We ran GGA-PBEsol on NaGaPH (P3m1) and found that its volume is 17.1 Å³ per atom.

When Sn2TiSe6 (C2/m) is calculated with rVV10, the volume is 26.1 Å³ per atom.

We ran GGA-PBEsol on Pb2 S3 Sn1 (Pmmn, #59) and found that its volume is 25.1 Å³ per atom.

When Ba3 O9 W2 (R-3m, #166) is calculated with LDA, the volume is 13.5 Å³ per atom. In experiments on Ba3 O9 W2 (R-3c), the volume is 14.77 Å³/atom (diffraction).

We ran PET-OMat-S+D3(BJ) (machine-learned potential) on Te (P3<sub>2</sub>21, #154) and found that its volume is 33.5 Å³ per atom.

When Nb4Mo3Pt (Pmmm) is calculated with OFR2, the volume is 16.4 Å³ per atom.

We ran GGA-PBEsol on C1 N4 Si2 (Aea2, #41) (+0.5% (001) biaxial strain) and found that its volume is 13.5 Å³ per atom.

We ran PET-OMat-S (machine-learned potential) on Ag2 Ga1 In1 Te4 (I-4, #82) and found that its volume is 33.4 Å³ per atom.

We ran HSE on Co1 V1 (Pm-3m, #221) and found that its volume is 12.3 Å³ per atom.

When Ag1 Si1 Zn5 (P4/mmm, #123) is calculated with r²SCAN, the volume is 15.6 Å³ per atom.

We ran LDA on Al2 Se4 Te1 (I4/m, #87) (+2% (001) biaxial strain) and found that its volume is 24.9 Å³ per atom.

We ran WC on Ag1 Al1 Ge1 S4 (I-4, #82) and found that its volume is 21.4 Å³ per atom.

When bcc SF6 (Im-3m) (at 8 GPa) is calculated with LDA, the volume is 10.4 Å³ per atom. Experimentally, SF6 (C2/m) at ambient pressure has a volume of 12.64 Å³/atom (diffraction).

When Cu2 Ni1 Pt1 (C2/m, #12) is calculated with HSE (remark: doubtful), the volume is 12.9 Å³ per atom.

We ran r²SCAN on Co4GeSi (P4/mmm) (remark: doubtful) and found that its volume is 12.5 Å³ per atom.

When In2 N5 Sc2 Y1 (R-3m, #166) (-0.75% (0001) biaxial strain) is calculated with GGA-PBEsol, the volume is 12.2 Å³ per atom.

We ran MACE-MPA-0 (machine-learned potential) on Ge3 Mo1 Si1 W1 (Cm, #8) and found that its volume is 15.0 Å³ per atom.

We ran LDA on antiperovskite Sr<sub>3</sub>SnO and found that its volume is 25.4 Å³ per atom.

When Al5 P3 Sb2 (R3m, #160) is calculated with HISS, the volume is 23.5 Å³ per atom.

We ran GGA-PBEsol on Ge4 Mg1 S1 Se4 (R3m, #160) and found that its volume is 21.0 Å³ per atom.

When S3 Se1 Zn4 (Amm2, #38) is calculated with LDA, the volume is 19.5 Å³ per atom.

When 4H-ZnS is calculated with CHGNet 0.3.0 (machine-learned potential), the volume is 20.2 Å³ per atom. As measured, it has a volume of 19.81 Å³/atom (4-layer polytype, diffraction).

We ran GGA-PBEsol on Ba1 Cs1 N3 O6 (R3, #146) and found that its volume is 18.8 Å³ per atom.

We ran GGA-PBEsol on Rh2 Si1 Zn1 (P4/mmm, #123) and found that its volume is 12.9 Å³ per atom.

We ran GGA-PBEsol on Ba2 Ge2 Rh1 Ru1 (P-4m2, #115) and found that its volume is 25.5 Å³ per atom.

When Al4 As2 Ga1 Sb3 (R3m, #160) is calculated with HSE, the volume is 26.8 Å³ per atom.

When Bi2 Hg1 In1 P2 (Pm, #6) is calculated with LDA, the volume is 24.2 Å³ per atom.

When Ba1 Hg1 Sb2 Sr1 (Cmc2<sub>1</sub>, #36) is calculated with HSE, the volume is 35.4 Å³ per atom.

When fluorite-type SrBr<sub>2</sub> is calculated with vdW-DF2, the volume is 35.9 Å³ per atom. Measurements on SrBr2 (P4/n) find a volume of 32.08 Å³/atom (diffraction).

When Ba1 Co1 Fe1 P2 (I-4m2, #119) is calculated with MACE-MPA-0 (machine-learned potential), the volume is 18.1 Å³ per atom.

When Cu1 Lu1 S3 Sn1 (P2<sub>1</sub>/m, #11) is calculated with SevenNet-l3i5 (machine-learned potential), the volume is 21.2 Å³ per atom.

When Cd1 Mg1 Se7 Zn5 (Cm, #8) is calculated with GGA-PBEsol, the volume is 23.6 Å³ per atom.